Computed values

Crystal & Symmetry & Case & Theory & Remark & Result & experiment \\
\hline
NbNa2I6 & P321, #150 & - & r²SCAN+rVV10 & - & G-modulus 6 GPa; Young's modulus of elasticity 16 GPa & - \\
In2Pd3La & P6/mmm, #191 & - & DFT (r2SCAN) & - & average volume per atom 20.9 Å³/atom & - \\
BaNd2S4 & I-42d & - & r²SCAN+rVV10 & 4f moments left out & net magnetization 0.00 μB per atom & - \\
HoRbO2 & R-3m, #166 & - & DFT (r2SCAN) & - & Eb (hydrogenic donor) 69.28 meV; effective donor Bohr radius aD 7.5 angstrom; static dielectric constant for point-charge screening 14.0 & - \\
Cr3TiGe2C2 & P3m1, #156 & - & DFT (PBEsol) & - & bulk elastic modulus 202 GPa & - \\
AgMn8Sr8Na7H48 & Cm, #8 & - & DFT (r2SCAN) & the magnetic order is undecided & largest site-resolved magnetic moment 1.54 μ_B; saturation magnetization 0.23 T; magnetic energy difference ΔE = E_other − EFM (lowest-energy other order) 1 meV per magnetic atom & - \\
NbHfB3 & Cmcm, #63 & species: O2 & DFT (r2SCAN) & - & −ΔE_rxn for O2 uptake 9.71 eV per molecule; gravimetric O2 uptake in the first step 1.3 % & - \\
RbAs & P2_12_12_1, #19 & - & DFT (r2SCAN) & - & formation energy from the elements -0.57 eV atom⁻¹ & - \\
BaSb2B2O7 & R32, #155 & - & hybrid DFT (HSE06) & - & theoretical minimum direct band gap 4.07 eV; theoretical energy gap including spin-orbit interaction 3.53 eV & - \\
Nb3InO9 & P2_1, #4 & - & r²SCAN+rVV10 & - & formation energy from the elements -2.70 eV atom⁻¹ & - \\
Sm2W3Si4 & P21/c & (110) surface & DFT (r2SCAN) & - & work function Φ 2.68 eV & - \\
AlZr4N2 & Cmcm, #63 & (130)-oriented surface & the study of adsorption in HSE06+D4 (starting from r²SCAN's structures) & - & O adsorption energy (HSE06+D4) -3.06 eV & - \\
Na2Ba6Nb2O17P2 & P-3m1, #164 & - & hybrid DFT (HSE06) & - & average volume per atom 14.8 Å³/atom & volume = 14.69 Å³/atom (diffraction) \\
TiNiSi-type RuScSi & - & - & DFT (r2SCAN) & - & ρ_calc 6.04 g/cc; E_compound − E_competing phases 32 meV atom⁻¹; energy of cohesion 5.93 eV atom⁻¹; total density of states (TDOS) at EF 0.81 per eV per atom & - \\
shirokshinite (Mg2NaKSi4O10F2) & - & - & DFT (r2SCAN) & - & bulk elastic modulus 74 GPa & - \\
ordered ZnSe0.25S0.75 & R3m, #160 & - & hybrid DFT (HSE06) & - & theoretical band-gap energy 2.78 eV & - \\
TaAgF6 & Fm-3m, #225 & - & hybrid DFT (HSE06) & - & theoretical band-gap energy 5.41 eV & - \\
Sc2YN3 & P-3m1, #164 & Cl in an interstitial position (Cl_i) & the study of a defect (r²SCAN, against HSE06's band edges) & - & mid-gap defect formation energy in the most favourable chemical-potential limit 8.36 eV & - \\
Cu2Pd3Ca & P6/mmm, #191 & - & DFT (r2SCAN) & - & ρ_calc 8.01 g/cc; E_compound − E_competing phases 44 meV atom⁻¹; energy of cohesion 4.07 eV atom⁻¹; total density of states (TDOS) at EF 0.37 per eV per atom & - \\
UB12 & Fm-3m, #225 & - & DFT (r2SCAN) & - & G-modulus 234 GPa; Young's modulus of elasticity 527 GPa & - \\
Sn4CuS8 & F-43m, #216 & - & DFT (r2SCAN) & - & G-modulus 27 GPa; Young's modulus of elasticity 69 GPa & - \\
InAu5Cu2 & P4/mmm, #123 & - & DFT (r2SCAN) & - & net magnetization 0.00 μB per atom & - \\
CoYC & P4_2/mmc, #131 & - & r²SCAN+rVV10 & - & E_surf for the lowest-energy termination of the most easily formed face 1.49 J m⁻²; electron work function for the energetically most favorable surface orientation and termination 3.04 eV & - \\
PdNiCa3 & P2_1/m, #11 & (100)-oriented surface, no spin & DFT (r2SCAN) & - & work function Φ 2.85 eV & - \\
Zr2AlC MAX phase & P63/mmc & interstitial H & DFT (r2SCAN) & - & binding energy (BE) of one additional H atom 0.50 eV; ΔV on adding one H atom 0.9 Å3; Δμ_tot of the cell upon incorporation of a single H atom 0.00 μ_B & - \\
ZrFeI6 & P-31c, #163 & - & hybrid DFT (HSE06) & - & theoretical band-gap energy 2.42 eV & - \\
Cu3AsTe4 & I-42m & - & DFT (r2SCAN) & - & formation energy from the elements -0.06 eV atom⁻¹ & - \\
B3 BeTe & - & - & the study of doping limits (r²SCAN+rVV10, against HSE06's band edges) & - & n-type Fermi-level limit below EC 0.62 eV; E_pin(p-type) − E_VBM -1.00 eV & - \\
In2Mg3Se6 & R3, #146 & - & hybrid DFT (HSE06) & - & theoretical band-gap energy 2.00 eV & - \\
PdGeSb & P213 & - & r²SCAN+rVV10 & - & net magnetization 0.00 μB per atom & - \\
AlRe2 & I4/mmm, #139 & - & RPA on RPBE's orbitals, for r²SCAN's lowest face & - & RPA surface energy 3.09 J m⁻² & - \\
LuSc15W16N48 & R3 & - & r²SCANh & - & theoretical energy gap including spin-orbit interaction 2.32 eV; ρ_calc 8.03 g/cc; E_compound − E_competing phases 61 meV atom⁻¹ & - \\